{"formula": "CsCl-type MgAg", "case": "+3% uniaxial strain along [110]", "xc": "EAM (force field)", "volume [Å^3/atom]": 19.7, "experiment": "unstrained MgAg (Pm-3m): volume 18.16 Å³/atom (diffraction)"}
{"formula": "rhombohedral AgBiSe2", "sg": "R-3m", "xc": "DFT (PBE)", "remark": "doubtful: the gap is so narrow that the bands may be crossed or inverted", "calculated bandgap energy [eV]": 0.09, "experiment": "AgBiSe2 (P-3m1): band gap 0.6 eV (at an unstated temperature)"}
{"formula": "nickel arsenide", "sg": "Fm3̄m", "xc": "DFT (PBE)", "formation energy [eV atom⁻¹]": -0.03, "experiment": "NiAs (hexagonal, P63/mmc): formation enthalpy -72 kJ/mol (298 K)"}
{"formula": "Sc₂RuBiO₆", "sg": "R3", "xc": "r2SCAN meta-GGA", "D(E) averaged from about 0.2 eV below to about 0.2 eV above EF [states/eV per atom]": 0.457, "electron spin polarization in an energy window around EF [%]": -99.99, "maximum site-projected spin moment [μ_B]": 0.819}
{"formula": "In₅GaBi₆", "sg": "P4̄m2", "case": "+1.5% biaxial strain in the (100) plane", "xc": "DFT (PBEsol)", "mean in-plane stress σ∥ (positive = tensile) [GPa]": 0.798}
{"formula": "NaAgSc2Te2Se2", "sg": "P4/mmm", "xc": "r2SCAN meta-GGA", "volume [Å^3/atom]": 24.0}
{"formula": "CoNiCuGa", "sg": "F4̄3m", "xc": "DFT (PBE)", "D(E) averaged from about 0.2 eV below to about 0.2 eV above EF [states/eV per atom]": 1.198, "average band velocity magnitude at EF [10⁵ m/s]": 2.341, "electron spin polarization in an energy window around EF [%]": -55.98, "maximum site-projected spin moment [μ_B]": 0.775}
{"formula": "Fe4PtNi3", "sg": "P4/mmm", "xc": "PET-OMat-S (machine-learned potential)", "formation energy [eV atom⁻¹]": -0.11}